Simulation summary

MACE-MPA-0 (machine-learned potential) run on MnFe2Ni (P4/mmm) finished: atomic volume = 11.2 Å3/atom
HSE06 hybrid DFT run on CaAu4In2Sn (R-3m, No. 166) finished: atomic volume = 21.6 Å3/atom
BLYP run on InGa4P2N2Sb (Cm, No. 8) finished: atomic volume = 20.7 Å3/atom
LAK run on Cs2Ca2PAs (P4mm, No. 99) finished: atomic volume = 36.5 Å3/atom
r2SCAN meta-GGA run on Sc6AlGaN8 (C2, No. 5) finished: atomic volume = 10.9 Å3/atom
MACE-MPA-0 (machine-learned potential) run on iridium trioxide (R-3c, No. 167), +1% (11-20) biaxial strain finished: atomic volume = 11.5 Å3/atom
HSE06+D3 run on CClP (I4mm, No. 107), external pressure of 1.5 GPa finished: atomic volume = 27.3 Å3/atom
r2SCAN meta-GGA run on ZrTiN2H2 (P4mm, No. 99) finished: atomic volume = 10.6 Å3/atom
Stillinger-Weber (force field) run on ZnHg3STe3 (Pmm2) finished: atomic volume = 29.7 Å3/atom
r2SCAN meta-GGA run on TiGeO4 (I-4, No. 82), +0.75% (001) biaxial strain finished: atomic volume = 20.7 Å3/atom
DFT (PBEsol) run on GaAl4AsSb4 (Imm2, No. 44), external pressure of 2 GPa finished: atomic volume = 27.0 Å3/atom
HSE06 hybrid DFT run on TiNiCu2 (P21/m, No. 11), +1% (001) biaxial strain finished: atomic volume = 12.8 Å3/atom
r2SCAN+D3(BJ) run on HfTiS2Se2 (P2/m, No. 10) finished: atomic volume = 22.1 Å3/atom
rMS-RPBEl run on Ga4AlN2As3 (R3m, No. 160), external pressure of 10 GPa finished: atomic volume = 16.4 Å3/atom
HSE06 hybrid DFT run on potassium sodium niobate (Amm2, No. 38) finished: atomic volume = 12.6 Å3/atom
N12 run on UAsS (I4/mmm, No. 139) finished: atomic volume = 19.2 Å3/atom; vs expt.: UAsS (P4/nmm): volume = 20.18 Å³/atom (diffraction)
vdW-DF-C09 run on HfNb2MoC4 (C2/m, No. 12) finished: atomic volume = 11.2 Å3/atom
r2SCAN meta-GGA run on SrIrIn (Pnma) finished: atomic volume = 23.8 Å3/atom
MACE-MPA-0 (machine-learned potential) run on LaCoIr (Imma), at 20 GPa finished: atomic volume = 16.0 Å3/atom
DFT (PBEsol) run on LuCoGa5 (P4/mmm, No. 123) finished: atomic volume = 16.1 Å3/atom
PET-MAD-S 1.6 (machine-learned potential) run on sodium titanium disulfide (P-3m1, No. 164), external pressure of 10 GPa finished: atomic volume = 16.0 Å3/atom; vs expt.: NaTiS2 (R-3m) at ambient pressure: volume = 17.87 Å³/atom (diffraction)
HSE06 hybrid DFT run on CrMn3 (Pm-3m, No. 221) finished: atomic volume = 10.5 Å3/atom
MACE-MPA-0 (machine-learned potential) run on Na2ZnSnSe4 (I-42m, No. 121), external pressure of 1 GPa finished: atomic volume = 24.5 Å3/atom
PET-MAD-S 1.6 (machine-learned potential) run on In2Al4P3Sb3 (P3m1, No. 156), -3% (0001) biaxial strain finished: atomic volume = 25.3 Å3/atom
DFT-LDA run on zirconium disilicide (Cmcm, No. 63), external pressure of 20 GPa finished: atomic volume = 14.3 Å3/atom; vs expt.: ZrSi2 (Cmcm) at ambient pressure: volume = 16.79 Å³/atom (diffraction)
DFT (PBEsol) run on TiIrCoRu (F-43m, No. 216) finished: atomic volume = 13.6 Å3/atom
HSE06 hybrid DFT run on InAl4As4Sb (R3m, No. 160), +1% (0001) biaxial strain finished: atomic volume = 25.5 Å3/atom
SevenNet-l3i5 (machine-learned potential) run on Cu4Ag3Sn3 (P3m1, No. 156), -3% (0001) biaxial strain finished: atomic volume = 18.9 Å3/atom
LAK run on Sb2Al2NAs3 (P-4m2, No. 115) finished: atomic volume = 24.8 Å3/atom
AM05 run on CrPt3 (I4/mmm, No. 139), parallel (FM) spin order finished: atomic volume = 14.2 Å3/atom; vs expt.: CrPt3 (Pm-3m): volume = 14.52 Å³/atom (diffraction)
MACE-MPA-0 (machine-learned potential) run on Cd6SSeTe4 (P-3m1) finished: atomic volume = 26.7 Å3/atom
r2SCAN meta-GGA run on In3GaAs4 (Amm2, No. 38), +3% (001) biaxial strain finished: atomic volume = 29.4 Å3/atom